Computed values

Fe2MnNi (I4/mmm), -1% biaxial strain in the (001) plane; PET-OMat-S (machine-learned potential); energy relative to the unstrained cell 1.652 meV/atom; mean in-plane stress, positive in tension -2.310 GPa
LaYGaSn (Amm2); DFT (PBEsol); bulk modulus 65 GPa
VCoGe (F-43m); RPA@r2SCAN; formation energy -0.36 eV/atom
Ta4ZrNbW2Co4 (Amm2), -0.75% biaxial strain in the (001) plane; DFT (PBEsol); lowest optical phonon at the zone centre (negative if imaginary) 89.60 cm⁻¹
B2 ScZn (Pm-3m); r2SCAN meta-GGA; volume 18.5 Å³/atom [lab value: volume 18.80 Å³/atom (diffraction)]
NaC2Se2 (C2/m); DFT (PBEsol); formation energy 0.15 eV/atom
Al2Ca3GaO14Si2Ta (C2); DFT (PBEsol); bulk modulus 109 GPa
Ba3InN (Pm-3m); HSE06 hybrid DFT; volume 35.0 Å³/atom
Ca2LaNbO6 (R3), +1% biaxial strain in the (0001) plane; HSE06+BSE (remark: doubtful); binding energy of the lowest direct exciton 1.145 eV; energy of the lowest bright exciton 4.667 eV; refractive index at 589 nm with excitons 2.142
F6MgPb (R-3); DD-r2SCANH; calculated smallest direct gap 8.671 eV
Lu4N2S2Se (C2/m); DFT (PBEsol); formation energy -1.91 eV/atom
ordered In0.25Ga0.5Al0.25As (Pmm2), -1.6% biaxial strain in the (001) plane; PET-OMAD-S (machine-learned potential); lowest optical phonon at the zone centre (negative if imaginary) 48.69 cm⁻¹
L12 CrPd3; HSE06 hybrid DFT (remark: not the ground state); density of states within about 0.2 eV of the Fermi level 1.003 states/eV per atom; spin polarisation near the Fermi level 72.35 %; largest spin moment on one atom 3.824 μB
hexagonal zinc telluride (P63mc); bond-order (force field); volume 27.4 Å³/atom [lab value: volume 27.59 Å³/atom (diffraction)]
strontium gallium tantalate (Sr2GaTaO6) (C2/m); DFT (PBEsol); lowest optical phonon at the zone centre (negative if imaginary) 34.32 cm⁻¹
A15 IrMo3, at 2.5 GPa; HSE06 hybrid DFT; density of states within about 0.2 eV of the Fermi level 0.806 states/eV per atom
ordered InAs0.8Sb0.2 (R3m); DFT (PBEsol) (remark: without LO-TO splitting); highest zone-center phonon 217 cm-1
As6Ba2Ca3Sr (R32); PET-MAD-S 1.6+D3(BJ) (machine-learned potential); bulk modulus 43 GPa
Ba2GaHg3 (Pmm2), on the lattice of Ba2Ag3Ga; DFT (PBEsol); lowest optical phonon at the zone centre (negative if imaginary) 46.87 cm⁻¹
HfZn3 (Pm-3m); DFT-LDA; lowest optical phonon at the zone centre (negative if imaginary) 110.6 cm⁻¹
ordered Ge0.7Si0.3 (R3m); PET-OMAD-S (machine-learned potential); formation energy 0.01 eV/atom
ordered AlI0.5Br0.5 (C2/m), on the lattice of Ga2IBr; PET-OMat-S+D3(BJ) (machine-learned potential); lowest optical phonon at the zone centre (negative if imaginary) 12.36 cm⁻¹
Cu3Se2 (R32); HSE06 hybrid DFT; density of states within about 0.2 eV of the Fermi level 0.662 states/eV per atom
O8PSr3V (R3m), at 2.5 GPa; PET-OMAD-S (machine-learned potential) (remark: without LO-TO splitting); highest zone-center phonon 1009 cm-1
CuSSe2SnY (Cc); r2SCAN meta-GGA; electron effective mass 0.55 m_e
ordered Mg0.25Zn0.75ZrRh (I4mm); DFT (PBEsol); lowest optical phonon at the zone centre (negative if imaginary) 59.90 cm⁻¹
Hg4ZnSe4Te (Imm2); r2SCAN meta-GGA (remark: without LO-TO splitting); highest zone-center phonon 189 cm-1
Al2Co2Ti (I4/mmm); DFT (PBEsol); magnetic moment 0.51 μB/atom
InAl4P3N2 (R3m); DFT (PBEsol); density of states within about 0.2 eV of the Fermi level 0.092 states/eV per atom; shear modulus (Hill average) 43.12 GPa; Young's modulus (Hill average) 112.8 GPa; elastic constant C11 148.7 GPa; elastic constant C12 61.05 GPa; elastic constant C13 62.27 GPa
CHf2Zr2 (P-3m1); DFT (PBEsol); density of states within about 0.2 eV of the Fermi level 0.666 states/eV per atom; shear modulus (Hill average) 63.11 GPa; Young's modulus (Hill average) 161.5 GPa; elastic constant C11 242.8 GPa; elastic constant C12 74.40 GPa; elastic constant C13 63.48 GPa
BGaLi2O4 (I-4); LAK; calculated smallest direct gap 5.852 eV
Ba2F6Zn (P-3m1); WC; formation energy -3.33 eV/atom